Computed values

At the DFT (PBEsol) level, α′-FeCo shows a N(E) within ~0.2 eV of E_F of 0.796 states/eV per atom, a mean Fermi velocity ⟨v_F⟩ of 3.325 10⁵ m/s, a spin polarisation of the electronic states near the Fermi level of -64.71 % and a highest spin moment of any atom of 2.719 Bohr magnetons. When it is measured, the ordered moment is 2.9 μB (for Fe, ordered alloy, neutron diffraction and magnetometer).
According to DFT-LDA, Al₈Cu₃Ru (C222, #21) (+3.6% biaxial strain in the (010) plane) has a N(E) within ~0.4 eV of E_F of 0.403 states/eV per atom.
According to DFT-LDA, GaFe₃ (Pm3̄n, #223) has a net magnetization of 1.60 μ_B/atom.
According to LDA (VWN), Au₂Cr (I4/mmm, #139) (-1.2% uniaxial strain along [001]) has a net magnetization of 0.00 μ_B/atom.
At the PET-OMat-S (machine-learned potential) level, NiSrGe₂ (Cmcm, #63) shows an average volume per atom of 20.2 Å³/atom.
According to SevenNet-0 (machine-learned potential), YTeF (P63/mmc) has an average volume per atom of 24.9 Å³/atom.
At the PET-OMat-S (machine-learned potential) level, PtNbTiSi₃ (Amm2, #38) (remark: without LO-TO splitting) shows a highest-frequency Γ mode without LO–TO splitting of 370 cm⁻¹.
At the PET-OMAD-S (machine-learned potential) level, Sn₄Ag₃ (R3̄m, #166) shows a second-order elastic constant C11 of 79.24 GPa, a second-order elastic constant C12 of 54.26 GPa, a second-order elastic constant C13 of 56.29 GPa, a second-order elastic constant C33 of 74.12 GPa and a second-order elastic constant C44 of 1.80 GPa.
According to DFT (PBEsol), Ni₂CoPtB₄ (Pm, #6) has a N(E) within ~0.2 eV of E_F of 0.507 states/eV per atom.
According to v2-sregTM, Fe₂YGeP (I4mm, #107) (-2.4% uniaxial strain along [110]) has a N(E) within ~0.2 eV of E_F of 0.595 states/eV per atom.
At the r2SCAN meta-GGA level, AgCaAs (P6₃mc, #186) shows a second-order elastic constant C33 of 54.08 GPa, a second-order elastic constant C44 of 30.41 GPa, a ν_VRH of 0.262, a longitudinal acoustic velocity (polycrystalline average) of 4.201 km s⁻¹, a transverse sound velocity v_t of the polycrystalline aggregate of 2.386 km s⁻¹ and a θ_D^el of 280.8 K. When AgCaAs (P-62m) is measured, the Debye temperature is 278 K (single crystal, calorimetric, low-temperature Cp/T fit with T^3 and T^5 terms).
According to r2SCAN meta-GGA, SnCd₃Ag₂ (C2/m, #12) has a formation energy from the elements of 0.05 eV per atom.